According to optB88-vdW, C4H4I2ZnN2 [No. 74] (at 3 GPa) has a calculated smallest direct gap of 1.410 eV.
According to r2SCAN+D3(BJ), C7H9NO2Se [No. 1] (+2.4% uniaxial strain along [001], other dimensions held) (remark: doubtful: a control may not isolate what it is meant to, or may not be quite as described) has a calculated smallest direct gap of 4.401 eV.
At the r²SCAN level, AgCuO2 [P21/c] (remark: doubtful) shows a formation energy from the elements of -0.51 eV per atom.
At the MACE-MPA-0 (machine-learned potential) level, RuCu4Al5 [No. 12] shows a B0 of 122 GPa.
At the r²SCAN level, CdZn3S2Te2 [No. 160] shows a volume of 25.3 Å^3/atom.
At the PET-MAD-S 1.6 (machine-learned potential) level, InTe-II (-1% uniaxial strain along [110]) shows a total energy per atom referenced to zero strain of 0.343 meV/atom and a tension-positive uniaxial stress of -0.363 GPa.
At the SCAN level, Al4SnSb2Se [I-42m] (remark: doubtful) shows an electron effective mass of 0.18 m₀.
At the MS1 level, ScInTeS5 [No. 1] (on the lattice of InGaTeS5) shows a reciprocal of the direction-averaged inverse hole effective mass of 1.898 m₀.
According to PET-OMat-S (machine-learned potential), Ba4Mg4AlGa3 [I4mm] (-0.75% uniaxial strain along [110]) has a volume of 31.3 Å^3/atom.
According to PET-OMAD-S (machine-learned potential), Sc3Cu2Hg [No. 123] has a B0 of 86 GPa.
According to HSE06+D3, H3PS4 [No. 8] (remark: doubtful) has an electron effective mass of 1.73 m₀.
According to HSE06, Mg4IrNiIn2 [No. 187] (on the lattice of Mg4IrPtIn2) has a B0 of 71 GPa.
At the PBEsol level, 10H-ZnS (+2.25% shear strain between [11-20] and [1-100]) shows a reciprocal of the direction-averaged inverse hole effective mass of 0.421 m₀, a total energy per atom referenced to zero strain of 1.030 meV/atom and a σ_shear of 0.751 GPa. Experiment gives unstrained ZnS (phase not stated) a hole mass of 0.58 m_e (300 K, zincblende and wurtzite not distinguished).
At the RPA@r2SCAN level, AlPSnS [No. 156] shows a formation energy from the elements of -0.56 eV per atom.
At the PBEsol level, AlTe [No. 225] shows a density of 5.309 g/cm3, a mean nearest-neighbour distance of 2.891 Å, an a of 5.783 Å and an average of the 6 shortest interatomic distances from the Al site of 2.891 Å.
At the r²SCAN level, Ba3Cr2O8 [R-3m] (+0.75% biaxial strain in the (10-10) plane) shows a volume of 15.8 Å^3/atom. In experiments on unstrained Ba3Cr2O8 (R-3m), the volume is 15.74 Å³/atom (diffraction).
According to MACE-MPA-0 (machine-learned potential), φ-AgIn2 [No. 140] (+0.5% uniaxial strain along [110]) has a total energy per atom referenced to zero strain of 0.053 meV/atom and a tension-positive uniaxial stress of 0.148 GPa.
At the r²SCAN level, Co2Pt2Ni3Al7 [P4/mmm] shows a volume of 12.4 Å^3/atom.
At the HSE06 level, SrSiOSe2 [No. 19] shows a calculated E_gap of 4.35 eV.
According to M06-SX, C6H11NO2 [No. 33] has a calculated smallest direct gap of 6.976 eV.
According to LDA, W2VTaS8 [Imm2] has a net spin moment of 0.00 Bohr magnetons per atom.
At the PBEsol level, IrNi3Cu2 [No. 164] shows a stiffness matrix element C13 of 136.6 GPa, a stiffness matrix element C33 of 392.1 GPa, a stiffness matrix element C44 of 76.43 GPa, a largest on-site spin moment of 0.358 Bohr magnetons, a Hill-averaged Poisson ratio of 0.319 and a longitudinal sound velocity vl (polycrystalline) of 5.407 km s⁻¹.
At the LDA level, rock-salt InAs shows a volume of 22.0 Å^3/atom. Experimentally, InAs (F-43m) has a volume of 27.79 Å³/atom (diffraction).
At the rigid-ion Morse (force field) level, CaZrSiGeO7 [No. 1] (-1.6% biaxial strain in the (001) plane) shows a volume of 12.9 Å^3/atom.
At the MS0 level, Sc2TiPd [No. 123] shows a volume of 19.4 Å^3/atom.
According to HSE06+BSE, Li2MgCl4 [No. 65] (on the lattice of Li2MgBr4) has a ground-state direct-exciton binding energy of 0.927 eV, a lowest bright exciton energy of 5.675 eV and a refractive index n at 589 nm with electron-hole interaction of 1.789.
At the GFN1-xTB (tight binding) level, Pd8Li [No. 139] shows a lowest optical-branch frequency at the BZ center (negative for an imaginary mode) of 96.32 cm-1.
According to OFR2, Pt4Cu3Al [No. 139] (-2% biaxial strain in the (001) plane) has a calculated E_gap of 0.00 eV.
According to rVV10, C8H7ClO2Ru [No. 2] has a formation energy from the elements of -0.33 eV per atom.
At the r²SCAN level, rhombohedral graphite (C) (+1% uniaxial strain along [11-20]) shows a reflectance (589 nm) of 27.31 %, a n at 589 nm of 2.517, an extinction coefficient k at 589 nm of 1.217, a n at 193 nm of 0.842 and an extinction coefficient k at 193 nm of 0.606. In experiments on unstrained C (diamond, Fd-3m), the refractive index is 2.42 (average index).
At the LDA level, TlAgCdS2 [No. 13] shows a calculated smallest direct gap of 1.705 eV.
At the HISS level, TiMo8 [No. 139] shows a volume of 15.3 Å^3/atom.